DFT results

formula	symmetry	case	functional	remark	result	observed
TaMoN₂	P3m1, trigonal	-0.5% strain applied along the [0001] axis	r2SCAN	-	average volume per atom 10.4 A^3/atom	-
In2PAs	R-3m	-	PBE	-	heat of formation -0.02 eV per atom	-
cubic perovskite lanthanum cobaltate	-	at 10 gigapascals	LDA	doubtful: the result may owe much to the strain of another method's geometry	density of states N(E) averaged over approximately EF ± 0.2 eV 0.835 states/eV per atom; near-EF spin polarization -71.72 %; highest spin magnetic moment among all atomic sites 0.786 μ_B	-
BaReO₃	P6₃mc, hexagonal	(0001) in-plane biaxial strain of -2%	PET-OMAD-S (machine-learned potential)	-	average volume per atom 14.6 A^3/atom	-
PtNiSi₂	Pmc2₁, orthorhombic	-3% strain applied along the [001] axis	PBE	-	density of states N(E) averaged over approximately EF ± 0.2 eV 0.261 states/eV per atom; E_strained − E_unstrained 9.039 meV per atom; uniaxial tensile stress (negative in compression) -7.027 GPa	-
Pb₃HfTi₂O₉	Cmm2, orthorhombic	-	SevenNet-0 (machine-learned potential)	without LO-TO splitting	highest Γ-point phonon frequency 729 cm⁻¹	-
BaSrSi4	P-3m1	-	PBE	-	elastic constant C33 69.80 GPa; elastic constant C44 44.72 GPa	-
SnWO₅	Pm, monoclinic	-	PBEsol	doubtful	directional harmonic mean hole mass ⟨1/mh*⟩⁻¹ 2.086 m_e	-
InGa₂P₃	P3m1, trigonal	-3% strain applied along the [0001] axis	HSE06@PBE	-	calculated minimum direct band gap 1.704 eV	-
GeTi₃O₈	R3m, rhombohedral	-	PBEsol	-	average volume per atom 23.4 A^3/atom	-
Mn₆RuPtN₂	P4/mmm, tetragonal	biaxially strained by +1.5% in the (001) plane, cell otherwise fixed	PBEsol	doubtful	magnetic moment 1.11 μB/atom	-
diamond cubic elemental silicon	Fd3̄m, cubic	-	vdW-DF2	-	average volume per atom 21.7 A^3/atom	volume = 20.02 Å³/atom (diffraction)